Simulation summary

In2NP [P-4m2, no. 115] / PET-OMAD-S (machine-learned potential) (remark: without LO-TO splitting) / ω_max(Γ) 444 cm⁻¹
HfNiSn half-Heusler / GGA-PBEsol / v_L (polycrystal) 4.856 km/s / polycrystalline shear wave velocity 2.804 km/s / Debye temperature derived from elastic moduli 351.6 K
tetragonal ZrH2, -3.6% uniaxial strain along [100] / GGA-PBEsol / electronic DOS in a window of about ±0.2 eV centered on the Fermi energy 0.270 states/eV per atom / average Fermi velocity 3.633 10⁵ m/s / intraband plasma frequency ω_p (isotropic average) 3.594 eV / ρ_0λ averaged over transport directions 17.16 10⁻¹⁶ Ω m² / E(ε) − E(0) 5.225 meV per atom / applied uniaxial stress (σ > 0 for tension) -3.811 GPa
Nb2W2C3 [I4/mmm, no. 139] / optB88-vdW / V/N 12.1 Å³ per atom
zinc-blende BeSe, -2.25% biaxial strain in the (001) plane / GGA-PBEsol / m_h* (harmonic average over directions) 0.345 m_0 / Voigt–Reuss–Hill shear modulus 56.09 GPa / VRH Young's modulus 139.2 GPa / E(ε) − E(0) 8.894 meV per atom / mean in-plane stress (negative in compression) -3.478 GPa
w-BN [P6_3mc, no. 186], +0.8% biaxial strain in the (11-20) plane / PBE+D2 / electron band mass 0.42 m_0
Heusler ScPd2Sn [Fm-3m] / vdW-DF2 / V/N 19.7 Å³ per atom [expt.: volume = 17.19 Å³/atom (diffraction)]
HfTaC2 [P4/mmm, no. 123], 1 + 1 superlattice / r2SCAN meta-GGA / B_0 291 GPa
Ti2AlCu [P4mm, no. 99] / GGA-PBEsol (remark: doubtful: the average over energy may be far from the value at the Fermi level itself, and can even change the other way) / electronic DOS in a window of about ±0.2 eV centered on the Fermi energy 0.816 states/eV per atom
ordered Cd0.5Zn0.5S [P6_3mc, no. 186], on the lattice of HgZnS2 / GGA-PBEsol / electron band mass 0.14 m_0
KMgH3 [Pm-3m] / vdW-DF-cx (remark: without LO-TO splitting) / ω_max(Γ) 1177 cm⁻¹
hexagonal NbB2, -1% uniaxial strain along [11-20] / PET-MAD-S 1.6 (machine-learned potential) / minimum optical phonon frequency ω_min at the Γ point (imaginary modes negative) 403.0 cm⁻¹